Computed values

r²SCAN predicts that Pt$_{3}$Au (space group P4/mmm, #123) has a unit cell dimension a of 2.802 Å and a lattice parameter c of 8.083 Å.

r²SCAN gives Al$_{\mathrm{Ni}}$ in HfCoNiSi$_{3}$ (space group R3m, #160) (1 out of 4) a unit cell dimension a of 3.872 Å, a lattice parameter c of 20.03 Å, an average distance from the impurity site to the 7 nearest atoms of 2.596 Å and a volume change per atom of 0.119 %.

r²SCAN gives ordered PbS$_{0.25}$Se$_{0.75}$ (space group P$\bar{1}$, #2) a unit cell dimension a of 4.331 Å, a cell parameter along the b axis of 7.504 Å and a lattice parameter c of 7.504 Å.

r²SCAN gives V substituting for Mo in Al2MoO6 (space group P42/mnm) (1 in 4) a unit cell dimension a of 4.469 Å, a lattice parameter c of 8.547 Å, an average distance from the impurity site to the 6 nearest atoms of 1.881 Å and a volume change per atom of -1.046 %.

r²SCAN gives Ge substituting for Ga (next to 1 As and 3 Sb) in In5Ga2AsSb6 (space group Cm) (1 in 6) a unit cell dimension a of 7.840 Å, a cell parameter along the b axis of 4.528 Å, a lattice parameter c of 25.86 Å, an average distance from the impurity site to the 4 nearest atoms of 2.701 Å and a volume change per atom of 0.541 %.

r²SCAN+D3(BJ) gives Sn$_{4}$S$_{3}$Se$_{2}$Te$_{3}$ (space group P3m1, #156) a unit cell dimension a of 3.864 Å and a lattice parameter c of 25.21 Å.

r²SCAN gives Ba$_{5}$RhAu$_{2}$ (space group Pbam, #55) a unit cell dimension a of 9.233 Å, a cell parameter along the b axis of 13.67 Å and a lattice parameter c of 4.728 Å.

r²SCAN gives T′-La$_{2}$CuO$_{4}$ (space group I4/mmm, #139) a unit cell dimension a of 3.991 Å and a lattice parameter c of 12.62 Å. Experiment gives La2CuO4 (I4/mmm) a = 3.814, c = 13.15 Å (tetragonal, tetragonal approximation of orthorhombic structure).

r²SCAN predicts that Hf$_{\mathrm{Ti}}$ (site 1 of 2) in TiAl$_{3}$ (space group I4/mmm, #139) (with 25% hafnium) has a unit cell dimension a of 3.880 Å, a lattice parameter c of 33.82 Å, an average distance from the impurity site to the 12 nearest atoms of 2.854 Å and a volume change per atom of 2.210 %.

r²SCAN gives Ta substituting for Nb in NbCo5 (space group F-43m) (1 in 4) a unit cell dimension a of 6.597 Å, an average distance from the impurity site to the 16 nearest atoms of 2.761 Å and a volume change per atom of -0.163 %.

r²SCAN predicts that LaIrIn$_{2}$ (space group Cmcm, #63) has a unit cell dimension a of 4.435 Å, a cell parameter along the b axis of 10.29 Å, a lattice parameter c of 8.203 Å, a mass density of 9.954 g/cm3, a nearest-neighbor distance averaged over all atoms of 2.841 Å and a shortest interatomic contact of 2.830 Å.

r²SCAN gives TaWN (space group P31m, #157) a unit cell dimension a of 5.197 Å and a lattice parameter c of 4.917 Å.

r²SCAN predicts that RhAsS (space group Pca2$_{1}$, #29) has a unit cell dimension a of 5.808 Å, a cell parameter along the b axis of 5.818 Å and a lattice parameter c of 5.800 Å.

GGA-PBEsol predicts that Ca5Ge3O (space group Fmmm) has a unit cell dimension a of 10.84 Å, a cell parameter along the b axis of 10.86 Å and a lattice parameter c of 14.56 Å.

r²SCAN predicts that Zr$_{\mathrm{Nb}}$ (site 2 of 2) in HfNb$_{2}$V$_{3}$N$_{6}$ (space group P3m1, #156) (1 out of 8) has a unit cell dimension a of 2.913 Å, a lattice parameter c of 16.04 Å, an average distance from the impurity site to the 6 nearest atoms of 2.220 Å and a volume change per atom of 0.549 %.

r²SCAN predicts that B2 PdCu (space group Pm-3m) has a unit cell dimension a of 2.980 Å, a mass density of 10.66 g/cm3, a nearest-neighbor distance averaged over all atoms of 2.581 Å and an average distance from Pd to its 8 nearest neighbors of 2.581 Å. Experiment gives it a = 2.99 Å (CsCl type).

r²SCAN gives Si$_{\mathrm{P}}$ in InGaPSb (space group I2$_{1}$2$_{1}$2$_{1}$, #24) (1 out of 8) a unit cell dimension a of 5.977 Å, a cell parameter along the b axis of 5.988 Å, a lattice parameter c of 12.12 Å, an average distance from the impurity site to the 4 nearest atoms of 2.503 Å and a volume change per atom of 0.354 %.

r²SCAN predicts that Rb4Sr8Bi4O19F (space group Fmmm) has a unit cell dimension a of 8.585 Å, a cell parameter along the b axis of 12.68 Å and a lattice parameter c of 23.30 Å.

r²SCAN gives Mg$_{\mathrm{Al}}$ in D0c Pt$_{3}$Al (with 25% magnesium) a unit cell dimension a of 5.517 Å, a lattice parameter c of 7.785 Å, an average distance from the impurity site to the 12 nearest atoms of 2.771 Å and a volume change per atom of 0.401 %.

r²SCAN gives Bi$_{\mathrm{Ge}}$ in Zr$_{4}$AuGe (space group P4/mcc, #124) (1 out of 4) a unit cell dimension a of 6.752 Å, a lattice parameter c of 5.573 Å, an average distance from the impurity site to the 10 nearest atoms of 2.960 Å and a volume change per atom of 2.491 %.

r²SCAN gives Na$_{\mathrm{K}}$ in Rb$_{3}$KAg$_{2}$Sb$_{2}$ (space group Pm, #6) (1 out of 4) a unit cell dimension a of 6.727 Å, a cell parameter along the b axis of 6.396 Å, a lattice parameter c of 7.041 Å, an average distance from the impurity site to the 15 nearest atoms of 3.986 Å and a volume change per atom of -1.011 %.

r²SCAN gives Sc$_{5}$Co$_{2}$In$_{4}$ (space group Pbam, #55) a unit cell dimension a of 7.571 Å, a cell parameter along the b axis of 17.29 Å, a lattice parameter c of 3.287 Å, a mass density of 6.188 g/cm3, a nearest-neighbor distance averaged over all atoms of 2.708 Å and a shortest interatomic contact of 2.530 Å. In the lab, it shows a = 17.34, b = 7.594, c = 3.313 Å (single crystal, 296 K, single-crystal XRD, on the paper's own axes).

r²SCAN predicts that LiMnAsO$_{5}$ (space group P$\bar{1}$, #2) has a unit cell dimension a of 5.138 Å, a cell parameter along the b axis of 5.369 Å and a lattice parameter c of 6.852 Å.

r²SCAN gives Pt$_{\mathrm{Pd}}$ (11-fold site) in BaPd$_{4}$B (space group Pnma, #62) (1 out of 16) a unit cell dimension a of 6.147 Å, a cell parameter along the b axis of 5.642 Å, a lattice parameter c of 12.04 Å, an average distance from the dopant atom to the nearest neighboring atom of 2.125 Å and a volume change per atom of -0.038 %.